Simulation summary

When Co₂Ge₂Pr (I4/mmm) is calculated with r²SCAN, the K0 is 111 GPa.

When Ir₂SiY (P6₃/mmc) is calculated with r²SCAN+rVV10, the K0 is 209 GPa.

When BCuSSe (Cc) is calculated with r²SCAN, the K0 is 109 GPa.

When CrIn₇O₃₂V₈ (C2/m) is calculated with r²SCAN, the K0 is 90 GPa.

We ran r²SCAN+rVV10 on La₄PtSe₃ (Cmmm) and found that its K0 is 71 GPa.

When InNSc₂ (Cmcm) is calculated with r²SCAN, the K0 is 107 GPa.

When TmRuZn (Pnma) is calculated with r²SCAN, the K0 is 118 GPa.

When IrRu₂ (Cmcm) is calculated with r²SCAN, the K0 is 355 GPa. Experimentally, IrRu2 (alloy, P63/mmc) has a bulk modulus of 316 GPa (X-ray diffraction in a diamond anvil cell).

When AlCa₂Mg (Fm-3m) is calculated with r²SCAN+rVV10, the K0 is 34 GPa.

When Sb₂SrZn (Pnma) is calculated with r²SCAN, the K0 is 40 GPa.

When LiO₄PRb₂ (Cmc2₁) is calculated with r²SCAN+rVV10, the K0 is 45 GPa.

When BaO₆TeZr (P-31c) is calculated with r²SCAN+rVV10, the K0 is 92 GPa.